CrCo2BSb (Cmcm) / PBE / max. atomic spin moment ms 2.360 μ_B
Ba2RuTaO6 (P4/mmm) / HSE03 / max. atomic spin moment ms 0.821 μ_B
CoCl2, sheet / PBEsol / max. atomic spin moment ms 2.430 μ_B
CaGd2Au7Si4 (Pnnm) / PBE+U / max. atomic spin moment ms 6.910 μ_B
NaCrV2O6 (Cmm2) / PBE+U / max. atomic spin moment ms 3.060 μ_B
BaMnO3 (R3m) / r2SCAN / max. atomic spin moment ms 2.800 μ_B [experiment: BaMnO3 (P63/mmc): ordered moment 1.31 μB (for Mn, 1.7 K, neutron powder diffraction)]
CsYCoF6 (P21/m) / PBE+U / max. atomic spin moment ms 2.750 μ_B
CsCuVN2 (P-4m2) / PBEsol (remark: doubtful) / max. atomic spin moment ms 0.341 μ_B
MnZnCl2Br2 (C2/m) / PBE / max. atomic spin moment ms 4.322 μ_B
TiCrO2Cl2 (Pmm2) / HSEsol / max. atomic spin moment ms 2.551 μ_B
BaNi5Sb3 (Cmcm) / PBE / max. atomic spin moment ms 0.000 μ_B
MnZn2Te3 (Cm), -0.8% [100] uniaxial strain / PBE / max. atomic spin moment ms 4.143 μ_B / strain-induced change in total energy 0.295 meV/atom / uniaxial stress σ (positive in tension) -0.394 GPa
Y9V8Fe2Ge10 (Immm) / PBE / max. atomic spin moment ms 0.050 μ_B
FeInO3 (R32) / r2SCAN / max. atomic spin moment ms 3.852 μ_B
Cr3CuAl2C (Fd-3m) / PBE / max. atomic spin moment ms 1.180 μ_B
CdSn3Cu2O6 (P4mm) / r2SCAN (remark: doubtful) / max. atomic spin moment ms 0.239 μ_B